First-principles data

[GGA-PBEsol] manganese(II) nitride (space group I4/mmm), -3% uniaxial strain parallel to [001] (remark: not the ground state): total magnetic moment per atom = 1.38 Bohr magnetons per atom
[GGA-PBEsol] TiTaMn4 (space group P-3m1) (remark: doubtful): total magnetic moment per atom = 0.07 Bohr magnetons per atom
[vdW-DF2] Mo3VS8 (space group P-6m2), +1.5% isotropic strain within the (0001) plane: total magnetic moment per atom = 0.08 Bohr magnetons per atom
[GGA-PBEsol] Co5Si (space group P-3m1): total magnetic moment per atom = 1.09 Bohr magnetons per atom
[LDA] Ta2Mn3Al (space group P4/mmm), -3.6% isotropic strain within the (110) plane: total magnetic moment per atom = 0.24 Bohr magnetons per atom
[r²SCAN] Au4MnSe4 (space group I-42m): total magnetic moment per atom = 0.44 Bohr magnetons per atom
[HSE06] ordered MnS0.5Te0.5 (space group I-42d) (remark: not the ground state): total magnetic moment per atom = 2.50 Bohr magnetons per atom
[LDA] wurtzite manganese telluride, +2% isotropic strain within the (10-10) plane (remark: not the ground state): total magnetic moment per atom = 2.45 Bohr magnetons per atom
[PBEsol+SOC] MnNi2 (space group Immm) (remark: not the ground state): total magnetic moment per atom = 0.69 Bohr magnetons per atom
[LDA] Hf2MnCo3 (space group R-3m): total magnetic moment per atom = 0.32 Bohr magnetons per atom
[BEEF-vdW] MnPtSi2 (space group P2_1), ferromagnetic: total magnetic moment per atom = 0.27 Bohr magnetons per atom
[r2SCAN+rVV10] Sr3Fe2O4Cl2 (space group I4/mmm): total magnetic moment per atom = 0.69 Bohr magnetons per atom
[r²SCAN] Fe2V2O7 (space group C2/c): total magnetic moment per atom = 0.73 Bohr magnetons per atom
[LDA] Fe5Al3 (space group Im-3m), -1% isotropic strain within the (001) plane: total magnetic moment per atom = 0.51 Bohr magnetons per atom
[GGA-PBEsol] B2 NiMn, (001) in-plane biaxial strain of +1%, no out-of-plane cell relaxation: total magnetic moment per atom = 2.16 Bohr magnetons per atom
[mBEEF] UBiTe (space group P4/nmm), (001) in-plane biaxial strain of +3%, no out-of-plane cell relaxation: total magnetic moment per atom = 0.93 Bohr magnetons per atom [expt.: unstrained UBiTe (P4/nmm): saturation moment per atom 0.7333 μB (single crystal, along c, 2 K, VSM magnetisation against field)]
[r²SCAN] CrMnAs2 (space group Pmn2_1), +1% isotropic strain within the (100) plane: total magnetic moment per atom = 1.09 Bohr magnetons per atom
[HSE06] IrAl2BiO8 (space group Cmmm), lattice fixed to that of IrIn2BiO8: total magnetic moment per atom = 0.17 Bohr magnetons per atom
[GGA-PBEsol] NbCu7 (space group Fm-3m) (remark: doubtful): total magnetic moment per atom = 0.20 Bohr magnetons per atom
[HSE06] Sn2CoN2 (space group I4/mmm) (remark: doubtful): total magnetic moment per atom = 0.49 Bohr magnetons per atom
[r²SCAN] FeAg2 (space group Pnma): total magnetic moment per atom = 0.98 Bohr magnetons per atom
[TPSS] NbTi2O6 (space group P-31m): total magnetic moment per atom = 0.09 Bohr magnetons per atom
[GGA-PBEsol] ZrMnO4 (space group P2_1/c): total magnetic moment per atom = 0.00 Bohr magnetons per atom
[GGA-PBEsol] Co2Cu4AgMg (space group Pmm2), lattice fixed to that of Co2Cu4AgAl: total magnetic moment per atom = 0.31 Bohr magnetons per atom